According to vdW-DF2, chalcopyrite zinc germanium diphosphide (I-42d, no. 122) has a volume of 22 Å³ per atom. Experiment gives it a volume of 20.05 Å³/atom (diffraction). At the PBE0 level, CdZnSSe (R3m, no. 160) (-4.5% uniaxial strain along [0001]) shows a theoretical smallest direct gap of 2.488 eV. As measured, Cd0.5Zn0.5S0.5Se0.5 (wurtzite, P63mc) has a band gap of 2.45 eV (film, 300 K, optical transmission). According to GGA-PBEsol, BaSrBiBr (R-3m, no. 166) has a mean electronic relative permittivity of 6.275, a long-wavelength refractive index (mean over directions) of 2.505 and a birefringence (extraordinary less ordinary index) of -0.160. At the GGA-PBEsol level, AlSc2In (P4/mmm) (remark: doubtful: differences from other cells or methods may come from unequal k-meshes, smearings or other settings) shows a bulk modulus of 78 GPa. According to PET-OMAD-S (machine-learned potential), CSi5 (I-4m2, no. 119) has a volume of 16 Å³ per atom. According to HSE, AuIn (Pnma, no. 62) has a density of states within about 0.2 eV of the Fermi level of 0.241 states/eV per atom. According to r²SCAN, Ba4Hg (I4/m, no. 87) (remark: without LO-TO splitting) has a highest zone-center phonon frequency of 82 cm⁻¹. According to PET-OMat-S (machine-learned potential), Mg3PbSe4 (Pmmm) has a volume of 23 Å³ per atom.